Simulation summary

| Crystal | Space group | System | Method | Calculated energy band gap [eV] | expt. |
|---|---|---|---|---|---|
| GaAlBAs<sub>3</sub> | P3m1, trigonal | biaxial ε<sub>∥</sub> = +0.8%, (0001) plane | HSE06@PBE | 0.76 | - |
| In5Ga2P4As3 | R3m | +1% biaxial strain in the (11-20) plane | DFT (PBE) | 0.00 | - |
| ScAl<sub>3</sub>N<sub>4</sub> | P-43m, cubic | - | HSE06 hybrid DFT | 4.52 | - |
| SnReS3Se | P3m1 | - | HSE06 hybrid DFT | 0.00 | - |
| HfSiC<sub>2</sub> | Cm, monoclinic | biaxial ε<sub>∥</sub> = -3%, (001) plane | DFT-LDA | 0.00 | - |
| In8PAs7 | I-42m | at 0.5 GPa | DFT-LDA | 0.00 | - |
| LaScO<sub>3</sub> | P3m1, trigonal | - | r2SCAN meta-GGA | 4.00 | LaScO3 (Pnma): band gap = 6.0 eV (onset of optical conductivity) |
| WS2 | P63/mmc | +1.5% biaxial strain in the (0001) plane | GW (G0W0 from PBE) | 1.35 | unstrained WS2 (P63/mmc): band gap = 1.35 eV (indirect, bulk) |
| HfTiZr<sub>2</sub>O<sub>8</sub> | I-42m, tetragonal | +1.5% (110) biaxial strain, out-of-plane dimension fixed | revTPSS | 3.48 | - |
| ScLaBiFeO<sub>6</sub> | R3, rhombohedral | biaxial ε<sub>∥</sub> = +2.4%, (0001) plane | DFT (PBEsol) | 0.85 | - |
| 6H-ZnS | - | biaxial ε<sub>∥</sub> = -0.8%, (0001) plane | GLLB-SC | 3.78 | unstrained ZnS (6H, P63mc): band gap = 3.84 eV |
| Te | Pbam, orthorhombic | under 4 GPa | AM05 | 0.00 | Te (P3121) at ambient pressure: band gap = 0.34 eV (300 K) |
| GaAl<sub>7</sub>N<sub>8</sub> | Pm, monoclinic | - | GLLB-SC | 5.94 | - |
| SiGe | Imm2 | - | MS2 | 0.91 | Si0.5Ge0.5 (alloy, amorphous): optical gap = 1.43 eV (film, hydrogenated a-Si,Ge:H, about 50 at.% Ge, magnetron sputtered, Tauc plot) |
| GeBi<sub>2</sub>Te<sub>4</sub> | - | nanosheet | r2SCAN meta-GGA | 1.23 | - |
| AlAs | - | - | HSE06 hybrid DFT | 2.17 | band gap = 2.16 eV (cubic, indirect) |
| 3C-SiC | - | +3% (110) biaxial strain, out-of-plane dimension fixed | PBEsol0 | 2.77 | unstrained SiC (β (cubic, 3C), F-43m): band gap = 2.3 eV |
| CuCl | I4<sub>1</sub>/amd, tetragonal | +2.4% uniaxial deformation along [100] | HSE06 hybrid DFT | 2.80 | unstrained CuCl (F-43m): band gap = 3.3 eV (approximate) |
| AgGaS<sub>2</sub> | P-4m2, tetragonal | - | DFT (PBEsol) | 0.48 | AgGaS2 (phase not stated): band gap = 2.7 eV (direct) |
| AlB<sub>5</sub>N<sub>3</sub>P<sub>3</sub> | P-6m2, hexagonal | - | rev-vdW-DF2 | 0.59 | - |
| CuI | P3m1, trigonal | - | HSE03 | 2.71 | CuI (F-43m): band gap = 2.95 eV |
| Sc<sub>2</sub>InN<sub>3</sub> | P-3m1, trigonal | - | HSEsol | 2.08 | - |
| InN | - | biaxial ε<sub>∥</sub> = -0.75%, (0001) plane | PBE+D3(BJ) | 0.00 | unstrained InN (P63mc): band gap = 0.7 eV (300 K, direct) |
| SrZn2Sb2 | P-3m1 | at 4 GPa | DFT (PBE) | 0.00 | SrZn2Sb2 (P-3m1) at ambient pressure: band gap = 0.27 eV (polycrystal, thermal gap from the Seebeck maximum) |